MACE-MPA-0+D3(BJ) (machine-learned potential) gives titanium orthosilicate (No. 5) a lowest q = 0 optical phonon frequency ν_opt (minus sign if imaginary) of 18.94 1/cm.

PBEsol gives lead(II) zirconate (No. 38) (+2% uniaxial strain along [010]) an effective mass of electrons of 0.33 m0.

PET-OMat-S (machine-learned potential) gives YScAlN3 (No. 44) a cell volume per atom of 11.8 A^3/atom.

LDA predicts that CuS (P42/mmc) (+1% uniaxial strain along [110], other dimensions held) has an electronic density of states near the Fermi level (within about 0.2 eV) of 0.362 states/eV per atom, a ⟨v_F⟩ of 6.663 10⁵ m/s, an energy relative to the unstrained structure of 0.443 meV/atom and a longitudinal stress in uniaxial tension (+) or compression (−) of 0.777 GPa.

PET-OMat-S (machine-learned potential) gives marcasite-type FeSe2 (Pnnm) a cell volume per atom of 16.6 A^3/atom. Experiment gives it a volume of 16.51 Å³/atom (148 K, diffraction).

PBE predicts that kappa-carbide Fe3AlC has a formation energy from the elements of -0.15 eV atom⁻¹.

PBE gives NiSi (Fm-3m) a mass density of 5.409 g/cc, a mean nearest-neighbour distance of 2.370 Å, a length of lattice vector a of 4.741 Å and a minimum nearest-neighbour distance for Ni of 2.370 Å. As measured, NiSi (Pnma) has a density of 5.99 g/cm³.

PBEsol predicts that Y2CdSe4 (No. 156) (P3m1 order with 75% unlike pairs) has a mass density of 4.434 g/cc, a mean nearest-neighbour distance of 2.649 Å, a length of lattice vector a of 4.745 Å and a c of 23.29 Å.

vdW-DF-C09 gives WSeS (P-3m1) (-1.2% uniaxial strain along [1-100]) a hole effective mass m_h* harmonically averaged over directions of 0.700 m0.

PET-MAD-S 1.6 (machine-learned potential) gives CsYCdN2 (No. 115) a lowest q = 0 optical phonon frequency ν_opt (minus sign if imaginary) of 41.02 1/cm.

MACE-MPA-0 (machine-learned potential) predicts that Al2TaNbO8 (C2) (remark: doubtful) has an incompressibility of 196 GPa.

Tersoff (force field) predicts that silicon(IV) oxide (No. 74) (+0.8% biaxial strain in the (100) plane) has an energy relative to the unstrained structure of 0.928 meV/atom and a half-trace of the in-plane stress tensor (compression negative) of 0.961 GPa.

PBEsol predicts that Ti (P6/mmm) has a cell volume per atom of 16.5 A^3/atom. When Ti (P63/mmc) is measured, the volume is 17.66 Å³/atom (diffraction).

PBEsol gives Na8IrPtO8 (No. 83) (+1.2% uniaxial strain along [110]) a cell volume per atom of 13.3 A^3/atom.

PBEsol gives CdSnO3 (C2/m) (-2.4% biaxial strain in the (001) plane) an energy relative to the unstrained structure of 6.195 meV/atom and a half-trace of the in-plane stress tensor (compression negative) of -2.601 GPa.

PET-OMat-S (machine-learned potential) predicts that Ba2SrTi3O9 (No. 99) (-1.6% biaxial strain in the (001) plane) has a cell volume per atom of 13.2 A^3/atom.

PBEsol predicts that alpha-tungstia (No. 129) (+2% uniaxial strain along [110]) (remark: without LO-TO splitting) has a highest Γ-point phonon frequency of 998 1/cm.

r²SCAN gives a 2D sheet of titanous chloride a magnetization M of 0.25 Bohr magnetons per atom.

MACE-MPA-0+D3(BJ) (machine-learned potential) predicts that WMo3S7Te (No. 156) (+2% biaxial strain in the (0001) plane) has an energy relative to the unstrained structure of 13.21 meV/atom and a half-trace of the in-plane stress tensor (compression negative) of 5.445 GPa.

PET-OMat-S (machine-learned potential) predicts that ZrSiC2 (No. 156) has a formation energy from the elements of -0.02 eV atom⁻¹.

HSE06@PBE gives plumbous bromide (No. 166) (started as R-3m (form 1)) a theoretical minimum direct band gap of 3.286 eV. Experimentally, PbBr2 (Pnma) has a band gap of 4.1 eV (8 K, two-photon excitation spectroscopy).

PBE predicts that KYS2 (No. 166) (+1.5% uniaxial strain along [1-100]) has a theoretical VBM–CBM gap of 2.35 eV. When KYS2 (R-3m) is measured, the band gap is 4.01 eV (doped, band edge in photoluminescence excitation).

PBE gives Ca2HfSnO6 (No. 87) a formation energy from the elements of -2.78 eV atom⁻¹.

PBEsol gives Ca2TiGeAs4 (I-4) a cell volume per atom of 24.4 A^3/atom.

PBEsol predicts that Ga2NP (No. 156) has a formation energy from the elements of -0.24 eV atom⁻¹.

RPBE predicts that SiGeO4 (No. 31) (remark: doubtful: it includes the strain energy of another functional's geometry) has a formation energy from the elements of -1.81 eV atom⁻¹.

PBE gives germanium(IV) selenide (No. 122) (+4.5% uniaxial strain along [001], other dimensions held) a theoretical minimum direct band gap of 1.633 eV. As measured, unstrained GeSe2 (P21/c) has a band gap of 2.5 eV (crystalline).

RPBE gives L10 NiFe an electronic density of states near the Fermi level (within about 0.4 eV) of 0.691 states/eV per atom, an electron spin polarization in an energy window around E_F of -39.76 % and a largest atomic spin magnetic moment of 2.664 μB. Experiment gives Fe0.5Ni0.5 (alloy, Fm-3m) an ordered moment of 2.6 μB (for Fe, neutron diffraction and magnetometry).

GFN1-xTB (tight binding) predicts that Ge (Ia-3) has an electronic density of states near the Fermi level (within about 0.2 eV) of 0.168 states/eV per atom and a total energy per atom referenced to the hexagonal diamond (lonsdaleite) phase of 129.8 meV/atom.

MACE-MPA-0 (machine-learned potential) gives TiCrCSi (No. 160) (-4.5% uniaxial strain along [0001]) a cell volume per atom of 11.6 A^3/atom.

PET-OMAD-S (machine-learned potential) predicts that zinc silicon nitride (No. 160) (-3% biaxial strain in the (10-10) plane) has an energy relative to the unstrained structure of 20.89 meV/atom and a half-trace of the in-plane stress tensor (compression negative) of -10.96 GPa.

PET-OMat-S (machine-learned potential) gives NiRu (No. 25) a cell volume per atom of 12.4 A^3/atom.